First-principles data

According to HISS, Ga5PAs4 (I-4m2) has a theoretical band gap of 2.12 eV. Experimentally, Ga5PAs4 (alloy, F-43m) has a band gap of 1.62 eV (300 K).

According to HSEsol, hexagonal ScPd₂Ga (P6₃/mmc) has a theoretical band gap of 0.00 eV.

According to r2SCAN meta-GGA, monoclinic AgZnInS₃ (Cm) has a theoretical band gap of 0.87 eV.

At the DFT (PBEsol) level, Fr2CsK3Br6 (C2/m) shows a theoretical band gap of 4.04 eV.

According to HSE06 hybrid DFT, orthorhombic TaVGa₂ (Amm2) (+1.6% biaxial strain in the (001) plane, other dimensions held) has a theoretical band gap of 0.00 eV.

At the DFT (PBEsol) level, triclinic Zn₂Cd₂SSe₂Te (P1) shows a theoretical band gap of 0.80 eV.

According to HSE06 hybrid DFT, Ruddlesden-Popper Ba2ZrO4 (I4/mmm) has a theoretical band gap of 4.63 eV.

At the HSE06 hybrid DFT level, orthorhombic In₄AlAs₃Sb₂ (Imm2) shows a theoretical band gap of 0.43 eV.

According to HSE12s+SOC, orthorhombic BaCu₄As₂ (Cmmm) (+2.4% biaxial strain in the (100) plane) has a theoretical band gap of 0.00 eV.

At the HSE06 hybrid DFT level, orthorhombic Ti₂Al (Cmcm) shows a theoretical band gap of 0.00 eV.

According to GW (G0W0@PBEsol), rhombohedral MgPb₂Ge₂S₅ (R3m) has a theoretical band gap of 0.33 eV.

According to HISS, orthorhombic SnHfO₄ (Pmmm) (on the lattice of SnGeO4) has a theoretical band gap of 6.57 eV.